{"compound": "WP", "space_group": "I4_1md", "method": "DFT-PBEsol", "average DOS within approximately ±0.2 eV of the Fermi level [states/eV per atom]": 0.527, "mean magnitude of the group velocity on the Fermi surface [10⁵ m/s]": 4.821}
{"compound": "MoSeTe", "space_group": "Cm", "system": "atomically thin sheet, N = 2 layers", "method": "DFT-HSE06", "remark": "doubtful", "E_vac − E_VBM [eV]": 4.50}
{"compound": "HfZrTiN3", "space_group": "P3m1", "method": "optB88-vdW", "average DOS within approximately ±0.4 eV of the Fermi level [states/eV per atom]": 0.350}
{"compound": "orthorhombic SrSnO3", "space_group": "Pnma", "system": "(001) surface, 5.8 Å film", "method": "PBEsol+D3(BJ)", "E_vac − E_VBM [eV]": 5.26, "experimental value": "SrSnO3 (Pnma): ionisation energy = 7.923 eV (film, 11 nm, in situ UPS)"}
{"compound": "Mg3MnZn2O6", "space_group": "P3m1", "method": "HSE03", "remark": "not the ground state", "largest local magnetic moment (spin contribution) [μ_B]": 4.007}
{"compound": "cubic BaSnO3", "space_group": "Pm-3m", "system": "neutral Ba vacancy, 40-atom cell", "method": "DFT-PBEsol", "average outward displacement of the defect's nearest neighbors [Å]": 0.125, "largest host-atom relaxation distance [Å]": 0.125}
{"compound": "Ga4PN3", "space_group": "P-43m", "method": "DFT-PBEsol", "ΔE_f [eV per atom]": -0.36}
{"compound": "Sn3PtS8", "space_group": "R-3m", "method": "WC", "remark": "doubtful: it includes the strain energy of another functional's geometry", "ΔE_f [eV per atom]": -0.49}
{"compound": "Sn4TeS3", "space_group": "Pm-3m", "method": "DFT-PBE", "remark": "doubtful: it includes the strain energy of another functional's geometry", "enthalpy of mixing ΔH_mix from the Fm-3m end members SnTe and SnS [meV atom⁻¹]": 68.31}
{"compound": "Ru", "space_group": "Fm-3m", "system": "Pt substituting for Ru, 1 in 27", "method": "DFT-PBE", "average DOS within approximately ±0.4 eV of the Fermi level [states/eV per atom]": 1.067}
{"compound": "LiZn", "space_group": "Pm-3m", "system": "(110) surface, thickness t = 6.4 Å", "method": "SevenNet-l3i5 (machine-learned potential)", "surface energy per unit area [J/m2]": 0.46}
{"compound": "YSc2AlN4", "space_group": "P2/m", "method": "SevenNet-l3i5 (machine-learned potential)", "θ_D^el [K]": 682.6}
{"compound": "CSi2", "space_group": "P-3m1", "system": "(10-10) surface, 11.1 Å film", "method": "DFT-PBEsol", "calculated band gap E_g [eV]": 0.00}
{"compound": "GeSe2", "space_group": "P-3m1", "system": "atomically thin sheet, number of layers: 1", "method": "DFT-r2SCAN", "E_vac − E_VBM [eV]": 5.80}
{"compound": "RuNiGe2", "space_group": "P2_1/m", "system": "(001) surface, thickness t = 6.3 Å", "method": "DFT-r2SCAN", "work function [eV]": 4.72}
{"compound": "HfTiO4", "space_group": "P2/c", "system": "(001) surface, 7.7 Å film", "method": "DFT-PBEsol", "E_vac − E_VBM [eV]": 6.14}